First-principles data

Crystal, Symmetry, Case, Functional, Remark, Result, lab value
Sb₄SeTe₅, P1, -, PBE+D3(BJ), doubtful: it relaxed to a cell whose proportions differ from the given one's by over 8%, lowest optical phonon at the zone centre (negative if imaginary) 36.95 cm⁻¹, -
SiSn, Fmmm, -3.6% biaxial strain parallel to (010), GGA-PBEsol, without LO-TO splitting, highest zone-center phonon frequency 464 cm-1, -
AlTaO₄, I4₁/amd, -, r2SCAN meta-GGA, -, formation energy -3.1 eV/atom, -
Sr₂N, R-3m, -, rev-vdW-DF2, -, volume 30 Å³/atom, -
SiSe₂, P3₁21, -0.5% biaxial strain parallel to (0001), RPBE, -, "energy relative to the unstrained cell 0.032 meV/atom; mean in-plane stress, positive in tension -0.221 GPa", -
Sn3Si3C2, P3m1, -, GGA-PBEsol, -, volume 18 Å³/atom, -
AuBO₂, P3m1, -, r2SCAN meta-GGA, without LO-TO splitting, highest zone-center phonon frequency 1511 cm-1, -
In₄BP₅, Cm, -, PET-OMAD-S (machine-learned potential), without LO-TO splitting, highest zone-center phonon frequency 672 cm-1, -
CdSn5O6, Cmm2, -, rVV10, -, volume 18 Å³/atom, -
Si, Pm-3m, +2% biaxial strain parallel to (111), PET-OMAD-S (machine-learned potential), -, volume 16 Å³/atom, unstrained Si (Fd-3m): volume = 20.02 Å³/atom (diffraction)
B2 MgSc, Pm-3m, initialized in the CsCl-type phase, GGA-PBEsol, -, volume 23 Å³/atom, -
NiAl₆, R-3m, -3.6% biaxial strain parallel to (0001), GGA-PBEsol, -, volume 14 Å³/atom, -
C14 Laves phase TiFe2, P63/mmc, -4.5% biaxial strain in the (0001) plane, AM05, -, density of states within about 0.4 eV of the Fermi level 1.216 states/eV per atom; spin polarisation near the Fermi level 1.85 %; largest spin moment on one atom 0.762 μB, "TiFe2 (P63/mmc): ordered moment = 1.4 μB (for Fe, the largest, on the 6h site, at 4 K)"
In₂GaP₃, Imm2, -, GGA-PBEsol, without LO-TO splitting, highest zone-center phonon frequency 361 cm-1, -
TiSnS₂Se₂, P3m1, -, PBE0, "doubtful: the step to a band edge, which was taken from another method's bands, may not hold here", computed smallest direct gap 1.591 eV, -
Cd₃Pb₂SiCl₁₈, -, "nanosheet, fixed Zn₃Pb₂SiCl₁₈ cell", HSE06@PBE, -, electron affinity 5.8 eV, -
HfZrSe4, Pc, -, GGA-PBE, -, computed smallest direct gap 0.730 eV, -
MgZn₃O₄, P3m1, +2.4% biaxial strain parallel to (0001), GGA-PBE, -, volume 13 Å³/atom, -
NiRhCl₆, C2, -, PBE+D3(BJ), -, density of states within about 0.2 eV of the Fermi level 0.615 states/eV per atom; spin polarisation near the Fermi level 93.82 %; largest spin moment on one atom 0.882 μB, -
Co₂AgCu, P2/m, +2.25% biaxial strain parallel to (001), PET-OMat-S (machine-learned potential), -, volume 13 Å³/atom, -
AgInBi, Imm2, uniaxial strain ε = -1% along [010], PET-OMat-S (machine-learned potential), -, volume 26 Å³/atom, -
As, Im-3m, -, PBE+D3, -, density of states within about 0.4 eV of the Fermi level 0.535 states/eV per atom; energy relative to the Pm-3m structure 355.0 meV/atom, -
WMoGe₂Si₂, Amm2, +3% biaxial strain parallel to (001), r2SCAN meta-GGA, -, longest distance from Ge to its first shell of neighbours 2.749 Å; strain normal to the (001) plane -1.015 %, -
Li₂AgSn, F-43m, -, GGA-PBEsol, -, lattice constant a 6.490 Å; density 5.843 g/cm³; mean distance to the nearest neighbour 2.810 Å, a = 6.552 Å (Li2EX series)